At the HSE12s level, Zr$_2$O [Pnnm, orthorhombic] shows a density of states within about 0.2 eV of the Fermi level of 0.296 states/eV per atom.

According to PET-OMat-S (machine-learned potential), Hf$_3$Si$_2$ [P4/mbm, tetragonal] (biaxially strained by +1% in the (001) plane) has an energy relative to the unstrained cell of 3.157 meV/atom and a mean in-plane stress, positive in tension of 2.748 GPa.

According to PBEsol, HZO (HfZrO$_4$) [Pmmn, orthorhombic] (shear strain of +1.5% between the [010] and [100] directions) (remark: without LO-TO splitting) has a highest zone-center phonon of 657 cm-1.

At the TM level, tantala (Ta$_2$O$_5$) [Pmmn, orthorhombic] (biaxially strained by -2% in the (001) plane) shows a computed smallest direct gap of 3.523 eV. In experiments on unstrained Ta2O5 (Amm2), the band gap is 4.0 eV (powder, diffuse reflectance).

According to PET-OMat-S+D3(BJ) (machine-learned potential), YScAl2N4 [C2/m] has a lowest optical phonon at the zone centre (negative if imaginary) of 187.1 cm⁻¹.

According to SG4, Ta$_2$Hf$_2$CN$_3$ [P3m1, trigonal] has a density of states within about 0.2 eV of the Fermi level of 0.362 states/eV per atom.

According to SevenNet-l3i5 (machine-learned potential), Os$_2$SrO$_6$ [P$\bar{3}$1m, trigonal] (biaxially strained by +1% in the (0001) plane) has a lowest optical phonon at the zone centre (negative if imaginary) of 99.55 cm⁻¹.

According to PBEsol, B8 barium monoxide has a lowest optical phonon at the zone centre (negative if imaginary) of 81.00 cm⁻¹, a mean lattice thermal conductivity at 300 K of 4.125 W/(m K), a lattice thermal conductivity across the c axis at 300 K of 3.828 W/(m K), a lattice thermal conductivity along the c axis at 300 K of 4.719 W/(m K) and a mean lattice thermal conductivity at 300 K with a single isotope of each element of 4.134 W/(m K). As measured, BaO (Fm-3m) has a thermal conductivity of 3 W/(m K) (ceramic, 298 K) and a thermal conductivity of 3 W/(m K) (300 K, experimental value quoted from Landolt-Börnstein).

According to HSE06, Sn$_2$AuNi$_2$ [P3m1, trigonal] (at 3 GPa) has a lowest optical phonon at the zone centre (negative if imaginary) of 73.26 cm⁻¹.

At the PET-MAD-S 1.6 (machine-learned potential) level, Pb$_2$Cd$_2$STe$_3$ [P3m1, trigonal] (keeping the Cd$_2$Hg$_2$STe$_3$ lattice) shows a lowest optical phonon at the zone centre (negative if imaginary) of -28.93 cm⁻¹.

At the r2SCAN level, Ba$_3$SiSe$_4$O [R3m, rhombohedral] shows a density of 4.616 g/cm³, a mean distance to the nearest neighbour of 2.388 Å, a lattice constant a of 9.691 Å, a lattice constant c of 10.24 Å and a mean distance from Se to its nearest neighbour of 2.506 Å.

According to LDA, HfCu4Zn [F-43m] has a density of states within about 0.4 eV of the Fermi level of 0.282 states/eV per atom.

According to PBEsol, MoNb$_4$Ta [Cmmm, orthorhombic] has a density of states within about 0.2 eV of the Fermi level of 1.180 states/eV per atom.

According to PBE0, AgYCaSrSe$_4$ [P2/m, monoclinic] (biaxially strained by +0.8% in the (001) plane) has a computed smallest direct gap of 2.965 eV.

According to HSE06, AlZn$_2$YMg [I$\bar{4}$m2, tetragonal] has a volume of 20 Å³/atom.

At the r2SCAN level, Ti$_2$PbCaO$_6$ [Pmm2, orthorhombic] shows a computed smallest direct gap of 3.189 eV.

At the HSE06 level, Mg$_4$CdS$_4$Se [I$\bar{4}$m2, tetragonal] (remark: doubtful) shows a hole mass (harmonic mean over directions) of 0.635 m_e.

At the rVV10 level, ZnSeSC2O6F6 [R3] shows a formation energy of -1.3 eV/atom.

According to PBEsol, IrNb$_5$ [Cmmm, orthorhombic] has a formation energy of -0.2 eV/atom.

According to LDA, Cd$_2$Si$_2$AsSb$_3$ [C2, monoclinic] has a highest zone-centre vibration of the computed cell of 356.6 cm⁻¹.

At the r2SCAN level, Ga$_2$In$_2$Sb$_3$As [P3m1, trigonal] (biaxially strained by -1.5% in the (0001) plane) shows a strain normal to the (0001) plane of 0.686 %.

At the MS0 level, TiBaAs$_2$O$_8$ [P$\bar{3}$m1, trigonal] shows a hole mass (harmonic mean over directions) of 1.845 m_e.

According to PBEsol, AlLiC [F$\bar{4}$3m, cubic] has an electron effective mass of 0.26 m_e.

According to PBEsol, Ti$_2$Pt$_2$GeSn [R3m, rhombohedral] has a lowest optical phonon at the zone centre (negative if imaginary) of 81.33 cm⁻¹.